First-principles data

r2SCAN+U run on Mg30MnAlO32 (P4/mmm) finished: V/N = 9.3 Å³/atom
r2SCAN run on Zr4SnC3 (P63/mmc) finished: ε″ (interband, 0.5 eV) = 25, ε″ (interband, 0.75 eV) = 23, ε″ (interband, 1 eV) = 29, ε″ (interband, 1.25 eV) = 27, ε″ (interband, 1.5 eV) = 22, ε″ (interband, 2 eV) = 20
r2SCAN run on Na4HgTl3 (P-4m2) finished: DOS at E_F with SOC = 0.28 per eV per atom
r2SCAN+U+rVV10 run on Ag2VCl6 (P21/c) finished: magnetic moment per atom = 0.11 μB/atom
r2SCAN run on Ba5Au2 (C2/c) finished: net spin magnetic moment including spin–orbit interaction = 0.37 μB per formula unit
HSE06 run on CsCaTiCl6 (C2) finished: calculated direct band gap = 2.79 eV
r2SCAN+rVV10 run on bischofite (MgCl2·6H2O) finished: V/N = 9.6 Å³/atom [measured: volume 10.11 Å³/atom (diffraction)]
r2SCAN+U+rVV10 run on Cs2CuFeBr6 (I4/mmm) finished: ΔE_f = -1.21 eV/atom
r2SCAN+rVV10 run on CsScThSe5 (Cmcm) finished: V/N = 29.5 Å³/atom
r2SCAN run on Zn2OSe (I-42d) finished: electron effective mass = 0.14 m0
r2SCAN+rVV10 run on Hf2GaTe (Cmcm) finished: principal EFG component V_zz at the Ga site = 1.26 ×10²¹ V/m², electric field gradient asymmetry η at the gallium nucleus = 0.22, absolute value of the nuclear quadrupole coupling constant of gallium = 5.22 MHz, maximum gallium nuclear quadrupole resonance (NQR) frequency = 2.63 MHz, principal EFG component V_zz at the Te site = 10.7 ×10²¹ V/m², electric field gradient asymmetry η at the tellurium nucleus = 0.09
HSE06 run on KBa4Bi3O (I4/mcm) finished: calculated E_g = 1.34 eV